| Crystal | Space group | System | measured | Theory | Remark | Result |
|---|---|---|---|---|---|---|
| LaSrGe | Pnma, no. 62 | - | - | DFT-r2SCAN | the magnetic order is undecided | largest site-resolved magnetic moment 0.05 μB; μ_0M_s 0.04 T; magnitude of the spin polarisation of the Fermi-level density of states 16 %; min(E_non-FM) − E_FM 2 meV per magnetic atom |
| GaSe grown at 700 °C (anion share 1) with Cd at a doping level of 10^17 cm⁻³ | - | - | - | Our DFT code (r2SCAN) | - | log10 of the free hole concentration p in cm⁻³ 16.74; log10 of the compensating charge concentration in cm⁻³ 12.36; log₁₀ solid solubility (cm⁻³) 17.27; chemical-potential supersaturation -0.0877 eV |
| ZrMgSc2As4 | R3m, no. 160 | - | - | DFT-r2SCAN | - | volume per atom 20.7 A^3/atom |
| rock-salt LaO | Fm-3m, no. 225 | - | - | DFT-PBE | - | formation energy per atom -2.82 eV per atom |
| TaRb3S4 | P-421c, no. 114 | - | - | r2SCAN+rVV10 | - | density 3.68 g/cm^3; energy relative to competing phases 35 meV per atom; atomisation energy per atom 4.36 eV per atom |
| Nb3S4(11-20) | P63/m, no. 176 | - | - | DFT-PBE | - | work function 4.63 eV |
| SnMgO3 | Pnma, no. 62 | - | - | DFT-r2SCAN | - | formation energy per atom -2.24 eV per atom |
| PoOI2 | P21/m, no. 11 | - | - | DD-r2SCANH with spin-orbit coupling | - | bandgap difference (lowest direct − fundamental, DD-r2SCANH) 0.52 eV |
| Mg2Ti3CdC2 | P3m1 | - | - | DFT-r2SCAN | - | volume per atom 15.4 A^3/atom |
| Ni3NaO6 | C2/m, no. 12 | neutral missing O atom, oxygen chemical potential at its upper limit | - | r2SCAN+U | - | formation energy E_f 1.31 eV |
| GaLiGe(10-10) | P63mc, no. 186 | - | - | DFT-PBE | - | work function 3.21 eV |
| Ni2Pr2I | P63/mmc, no. 194 | - | - | a learned potential, on slabs that it relaxed and DFT didn't | - | area-weighted surface energy of the Wulff shape (MLIP-relaxed slabs, no DFT relaxation) 0.84 J/m^2; relative area of the predominant {hkl} family on the equilibrium crystal shape (ECS), from MLIP-optimized slabs without DFT reoptimization 45 %; Wulff shape flatness (MLIP-relaxed slabs, no DFT relaxation) 1.94; elongation of the equilibrium crystal shape from slabs relaxed with a machine-learned potential rather than DFT 1; Wulff shape sphericity (MLIP-relaxed slabs, no DFT relaxation) 0.87 |
| AlPt2 | Fm-3m, no. 225 | - | AlPt2 (Pmma): formation enthalpy -264 kJ/mol (quoted from the de Boer 1988 and Pretorius 1991 compilations) | DFT-PBE | - | formation energy per atom -0.80 eV per atom |
| CsFeC3N3 | Fm-3m, no. 225 | - | - | DFT-HSE06 | - | calculated energy band gap 5.10 eV |
| HfO2: monoclinic HfO2 with 2 F and 1 Ti added, and 1 Hf and 1 O removed, structure a39395 | - | - | - | Our DFT code (PBEsol) | - | energy referenced to the starting point -0.95 eV |
| AuSc2(010) | Pnma, no. 62 | - | - | DFT-r2SCAN | - | work function 3.63 eV |
| CdCu2I4(001) | I222, no. 23 | - | - | optB86b-vdW | - | valence band maximum below the vacuum level 5.42 eV |
| GaTi2C MAX phase | P63/mmc, no. 194 | - | - | DFT-r2SCAN | - | magnetic moment per atom 0.00 μB per atom |
| SiHMe2(NHiPr), 150 °C | - | - | - | B3LYP-D3(BJ) energies with OrbMol vibrations in transition-state theory and a hole-coating simulation | - | log10(coated area/total area) for the slower surface -8.78 |
| PaRu3 | Pm-3m | (221) surface | - | DFT-PBE | - | E_surf 2.07 J/m^2 |
| P on Ge(111) at +2.5% strain | - | - | - | Our DFT code (LDA) | counted from the hydrogen-terminated face | induced surface stress Δσ_s 3.39 N/m |
| W2TiB4 | Immm, no. 71 | - | - | DFT-r2SCAN | - | magnetic moment per atom 0.00 μB per atom |
| YBi2TcO8 | C2/m | (001) surface | - | DFT-r2SCAN | - | ionization energy (IE) calculated with a semilocal XC functional 7.75 eV; CBM depth below vacuum (semi-local functional) 5.82 eV |
| Ru3ReSi2 | P4/mmm, no. 123 | - | - | DFT-r2SCAN | - | magnetic moment per atom 0.00 μB per atom |
| rock-salt SrS(100) | - | - | - | DFT-r2SCAN | - | valence band maximum below the vacuum level 4.76 eV |
| Co2LaAs2(103) | I4/mmm, no. 139 | - | - | RPBE | - | ΔE_CH3* (RPBE) 1.12 eV |
| 30% WSe2-alloyed WS2:Ta (N_Ta = 10^20.6 cm⁻³, T_growth = 1100 °C, anion share = 0.7) | - | - | - | HSE06 defect energies with mass action | - | log10 of the free hole concentration p in cm⁻³ 20.60; chemical-potential supersaturation -0.169 eV |
| Au2Rh3Hf4Na(001) | P4/mmm, no. 123 | - | - | DFT-r2SCAN | - | work function 1.36 eV |
| AcRh3B2 | P6/mmm | - | - | DFT-r2SCAN | - | magnetic moment per atom 0.00 μB per atom |
| 1.5-micrometre layer of Al3InAs4 containing 1 × 10¹⁵ dopant atoms per cubic centimetre | - | - | - | VASP (PBE) | - | breakdown voltage (BV) 59.5 V; log10 of the tunneling current density at breakdown -12.7 A/cm²; electron drift velocity under breakdown conditions 0.585 10⁷ cm/s |
| PtLi2As | F-43m, no. 216 | compare: mixture | - | BEEF-vdW | - | BEEF-vdW formation energy -0.608 eV per atom; σ(ΔE_f) over the BEEF-vdW ensemble 0.114 eV per atom; spread of ΔE = E − E(competing-phase mixture) 51 meV per atom; fraction of the ensemble in which it is lower in energy than the mixture of competing phases 13 % |
| InZrPt2(111) | Fm-3m, no. 225 | - | - | DFT-r2SCAN | - | work function 4.53 eV |